[r²SCAN+rVV10] MnAsO4·H2O (space group C2/c): E_f = -1.51 eV atom⁻¹
[HSE06] trigonal RbBaBiF₆ (space group No. 143): net spin moment = 0.00 Bohr magnetons per atom
[r²SCAN+rVV10] hexagonal SrIn₂As₂ (space group No. 194): shear modulus of elasticity = 33 GPa, modulus of elasticity in tension = 82 GPa
[HSE06] rhombohedral Sr₃Pb₄Te₇ (space group No. 146): calculated band gap = 2.18 eV
[r²SCAN+rVV10] rhombohedral TlCrSe₂ (space group No. 160) (remark: the magnetic order is undecided): maximum atomic magnetic moment μ_max = 2.96 μ_B, μ_0M_s = 0.38 T, magnitude of the spin polarization at the Fermi level = 75 %, E(lowest non-FM order) − E(FM) = 3 meV per magnetic atom
[r²SCAN] BeSiO3 (space group Ibca): V/N = 10.7 A^3/atom
[HSE06] MoNiAs2 (space group P63/mmc): calculated band gap = 0.00 eV
[r²SCAN+U] CuNi4O8 (space group R-3m), element: Li: V_avg for Li intercalation = 4.37 V, interstitial lithium storage capacity = 62 mAh/g
[PBEsol+DMFT at 600 K, paramagnetic] alpha-Sr2VO4 (space group I4/mmm), double counting: following, kelvin: 600: calculated paramagnetic-phase band gap from dynamical mean-field theory = 0.0 eV, mass enhancement m*/m from DFT+DMFT = 2.6, Sommerfeld coefficient γ per formula unit from DMFT = 33.8 mJ/(mol K²), largest long-lived local moment along one axis in paramagnetic DMFT = 0.8 μ_B, largest instantaneous local magnetic moment along one axis from DMFT = 1.56 μ_B [experimental value: Sr2VO4 (I4/mmm): band gap 0.2 eV (film, optical conductivity)]
[r²SCAN+rVV10 fit to orders] CdCl2-type CoCl₂: magnon bandwidth from energy mapping = 18 meV, Weiss temperature θ from a fit to spin-configuration energies = 51 K, magnon speed from a fit to the energies of magnetic configurations = 1.0 km/s [experimental value: Curie-Weiss temperature 38.1 K (CdCl2 type, magnetic susceptibility)]
[r²SCAN] monoclinic LiAgV₂O₆ (space group No. 5), without spin polarization: volumetric mass density = 3.89 g cm⁻³, cohesive energy = 5.27 eV atom⁻¹
[r²SCAN] rhombohedral Li₃RuRh (space group No. 160): E_f = 0.01 eV atom⁻¹
[r²SCAN] tetragonal RbPaS₃ (space group No. 140): calculated lowest direct bandgap = 1.51 eV
[r²SCAN+rVV10] tetragonal Ba₂CeTa₂N₆ (space group No. 139): net spin moment = 0.00 Bohr magnetons per atom
[r²SCAN] CrB-type SrGe: E_f = -0.73 eV atom⁻¹
[HSE06] vaterite-type YBO3 (space group C2/c): calculated band gap = 7.20 eV
[r²SCAN] rhombohedral CoAlO₃ (space group No. 161): volumetric mass density = 5.24 g cm⁻³, cohesive energy = 5.67 eV atom⁻¹
[HSE06] orthorhombic LaVON₂ (space group No. 28): calculated band gap = 0.82 eV
[r²SCAN+rVV10] orthorhombic AgNbMoO₆ (space group No. 62): net spin moment = 0.00 Bohr magnetons per atom
[BEEF-vdW] L12 HfPt3 (space group Pm-3m): net spin moment = 0.00 Bohr magnetons per atom
[PBEsol+DMFT at 600 K, paramagnetic] tetragonal Li₂CoSiO₄ (space group No. 82), double counting: following, kelvin: 600: paramagnetic bandgap E_g calculated with DMFT = 5.2 eV, largest long-lived local moment along one axis in paramagnetic DMFT = 2.9 μ_B, largest instantaneous local magnetic moment along one axis from DMFT = 2.89 μ_B
[r²SCAN] tetragonal BaAgSb₂ (space group No. 129): V/N = 31.1 A^3/atom
[PBE] orthorhombic Ca₂BiO₂(AsO₄) (space group No. 36): net spin moment = 0.00 Bohr magnetons per atom
[r²SCAN+rVV10] orthorhombic KBa₂LaS₄ (space group No. 65): net spin moment = 0.00 Bohr magnetons per atom